Calculated properties

Q: What does DFT-PBEsol give for Ti2PbSrO6 [P4/mmm, no. 123] (-1% biaxial strain in the (001) plane)?
A: The volume is 11.8 Å³ per atom.

Q: What does DFT-PBEsol give for Pb4SSe2Te [C2/m, no. 12] (-1% uniaxial strain along [010])?
A: The volume is 28.8 Å³ per atom.

Q: What does DFT-PBE give for AlGa2InO6 [R3, no. 146] (R3 order with 77% unlike pairs)?
A: The volume is 10.5 Å³ per atom.

In experiments on CuPtAsS2 (Cmc21), the volume is 17.45 Å³/atom (diffraction).
Task: estimate the DFT-PBEsol result for CuPtAsS2 [Cmc21, no. 36].
Answer: volume 17.1 Å³ per atom

Task: estimate the PET-OMat-S (machine-learned potential) result for CdHgSSe [P3m1].
Answer: volume 28.5 Å³ per atom

Q: What does GFN1-xTB (tight binding) give for ZrSe2 [P21/c, no. 14]?
A: The volume is 23.3 Å³ per atom.

Task: estimate the Stillinger-Weber (force field) result for Cd3Hg3S4Se2 [Cm] (+1.6% uniaxial strain along [100]).
Answer: volume 26.1 Å³ per atom

Task: estimate the DFT-PBEsol result for Sb2S2Te [I4/mmm, no. 139] (at 4 GPa).
Answer: volume 23.2 Å³ per atom

Q: What does GFN1-xTB (tight binding) give for AlGa3P3As [Cm, no. 8] (-1.5% biaxial strain in the (010) plane)?
A: The volume is 22.0 Å³ per atom.

Q: What does DFT-PBE give for Cr3Sm4P6 [R-3m, no. 166]?
A: The volume is 23.1 Å³ per atom.

Task: estimate the PET-MAD-S 1.6 (machine-learned potential) result for Al2PAs [R3m, no. 160] (+2.4% biaxial strain in the (0001) plane).
Answer: volume 22.5 Å³ per atom

Task: estimate the BLYP result for Ca2ZrSnO6 [Amm2].
Answer: volume 15.9 Å³ per atom

When unstrained Fe3O4 (Fd-3m) is measured, the volume is 10.58 Å³/atom (diffraction).
Q: What does SevenNet-l3i5 (machine-learned potential) give for inverse spinel Fe3O4 (-2% uniaxial strain along [001])?
A: The volume is 11.1 Å³ per atom.

As measured, YAs (Fm-3m) has a volume of 24.21 Å³/atom (diffraction).
Q: What does DFT-r2SCAN give for rock-salt YAs [Fm-3m]?
A: The volume is 24.7 Å³ per atom.

Q: What does optB88-vdW give for ZnCdMg2O4 [P4/mmm, no. 123]?
A: The volume is 11.0 Å³ per atom.

Q: What does MACE-MPA-0 (machine-learned potential) give for PbZrBa2O6 [P4/mmm, no. 123]?
A: The volume is 15.9 Å³ per atom.